DFT results

Calculations on RhSbV(110) surface (F-43m, No. 216) (slab thickness = 6.4 Å) with HSE06 hybrid DFT yield an average DOS within approximately ±0.2 eV of the Fermi level of 0.183 states/eV per atom, a spin polarization around the Fermi energy of -7.68 % and a largest atomic spin magnetic moment of 2.085 μ_B.
Calculations on Os substituting for Ru in CaNi2RuO6 (R3) (1 in 4) with DFT (PBEsol) (remark: doubtful) yield an average DOS within approximately ±0.4 eV of the Fermi level of 0.574 states/eV per atom, a spin polarization around the Fermi energy of 11.91 %, a cell spin magnetic moment of 8.024 μ_B and a largest atomic spin magnetic moment of 1.180 μ_B.
With PET-OMAD-S (machine-learned potential), we obtain for CNbV₂ (Cmcm, No. 63) a frequency of the lowest Γ-point optical mode (negative values denote imaginary frequencies) of 168.8 cm-1.
With HISS+SOC, we obtain for Se substituting for Te in a sheet of GeTe (6.25% Se) (remark: doubtful: differences from other cells or methods may come from unequal k-meshes, smearings or other settings) an ionisation energy of 5.8 eV.
Calculations on a sheet of AsNbSe₅ with r2SCAN meta-GGA (remark: doubtful: the k-mesh, or the interpolation on it, may be too coarse) yield a work function Φ of 4.8 eV.
With r2SCAN meta-GGA, we obtain for P on the S site (site 3 of 4) in Cd₄S₄Se₃Zn₃ (R3m, No. 160) (1/12 substitution) (remark: doubtful: the moment doesn't fit the electron count, so bands are partly filled on this k-mesh) a cell spin magnetic moment of 0.750 μ_B and a largest atomic spin magnetic moment of 0.206 μ_B.
As measured, Cl3Cr (R-3) has an ordered moment of 2.86 μB (single crystal, for Cr, 5.5 K, single-crystal neutron diffraction). Calculations on rhombohedral Cl₃Cr (R-3, No. 148) with vdW-DF-C09 yield a largest atomic spin magnetic moment of 2.793 μ_B.
Calculations on C₈La(10-11) surface (P6/mmm, No. 191) (slab thickness = 12.7 Å) with MGGAC yield an average DOS within approximately ±0.2 eV of the Fermi level of 0.163 states/eV per atom.
With r2SCAN meta-GGA, we obtain for Cl on the O site (site 1 of 2) in FrO₄Rb (C2/m, No. 12) (1/16 substitution) a lattice constant a of 8.118 Å, a b-axis lattice constant of 4.356 Å, a c-axis length of 8.593 Å, a mean distance between the dopant and the closest atom of 1.654 Å and a ΔV/V (per-atom volumes) of 4.677 %.
Experiment gives CuC4N2H4Cl2 (C2/m) a volume of 11.75 Å³/atom (295 K, diffraction). With r²SCAN+D3(BJ)-ATM, we obtain for CuC₄N₂H₄Cl₂ (C2/m, No. 12) an average volume per atom of 11 Å³/atom.
With vdW-DF-cx, we obtain for a neutral Sc antisite on the In site (site 1 of 2) in AlInN₃Sc (P3m1, No. 156) (36-atom supercell, elemental reference states) (remark: doubtful: it includes the strain energy of another functional's geometry) a defect formation energy of -4.1 eV.
Calculations on Fe substituting for Co in CoAuSn6 (R-3) (1 in 4) with HSE06 hybrid DFT (remark: doubtful) yield an average DOS within approximately ±0.4 eV of the Fermi level of 0.336 states/eV per atom.